DFT results

compound; symmetry; theory; calculated electronic band gap [eV]; observed
AuPbBi; I4mm; DFT (r2SCAN); 0.00; -
Cd3(BO3)As; R3c; DFT (r2SCAN); 1.19; -
mercurous tungstate (Hg₂WO₄); C2/c, #15; DFT (r2SCAN); 2.87; -
GaP₃SnZn; Cc, #9; hybrid DFT (HSE06); 1.86; -
Be₂K₂S₄Te; Cccm, #66; hybrid DFT (HSE06); 2.44; -
AgSbP2Se6; P21; hybrid DFT (HSE06); 1.96; -
lithium fluoride (LiF); P6₃mc, #186; DFT (r2SCAN); 8.63; LiF (Fm-3m): band gap = 13.6 eV (direct)
Ag₂P₂Th; P3̄m1, #164; hybrid DFT (HSE06); 1.40; -
CdKP; Pnma, #62; HSE06+D3; 1.30; -
Cl₂NbSe₂Ta; Pmn2₁, #31; optB86b-vdW; 0.80; -
BaBiHMg; P3m1, #156; hybrid DFT (HSE06); 2.01; -
As₃H₂Na₇; I4/mmm, #139; DFT (PBEsol); 0.27; -
TlPb2Ta3O10; P4/mmm; DFT (r2SCAN); 2.40; -
BaAu2GeSe4; P-421c; r2SCAN+rVV10; 1.63; -
In₂Sr₃; I4/mmm, #139; DFT (r2SCAN); 0.00; -
F₆PbPo; R3̄, #148; hybrid DFT (HSE06); 4.73; -
CdRb₂SnTe₄; I4̄2m, #121; hybrid DFT (HSE06); 1.51; -
Tl₂(C₃H₆)(B₁₂H₁₂); R3, #146; DD-r2SCANH with spin-orbit coupling; 6.05; -
As₈O₁₁; P1, #1; hybrid DFT (HSE06); 3.58; -
Cu2MgGeTe4; Pmn21; r2SCAN+rVV10; 0.40; -
sodium antimonite (NaSbO₂); C2/c, #15; hybrid DFT (HSE06); 2.33; -
Zn(HCO2)2; Imm2; hybrid DFT (HSE06); 5.14; -
Ba₂BiO₆Ta; I4/m, #87; hybrid DFT (HSE06); 3.77; Ba2BiO6Ta (R-3): band gap = 3.2 eV (film, 40 nm, optical absorption)
RhPdZn2; Fm-3m; DFT (r2SCAN); 0.00; -
Cs₂F₆LiY; Fm3̄m, #225; hybrid DFT (HSE06); 9.52; -
H₆K₂LiSc; Fm3̄m, #225; HSE06+D3; 3.96; -
Sn(NH3)F2; Cm; HSE06+D3; 3.97; -
Li₅Sb₄; I4/mmm, #139; r2SCAN+rVV10; 0.00; -
BiI₂LaS₂; Pmm2, #25; r2SCAN+D4; 2.11; -
h-boron nitride; P6₃/mmc, #194; hybrid DFT (HSE06); 5.52; band gap = 5.9 eV (hexagonal, direct)
BrCs₃Ge₂Pd₂; Cmcm, #63; r2SCAN+rVV10; 0.00; -
Ba₂CrF₂O₄; C2, #5; hybrid DFT (HSE06); 4.35; -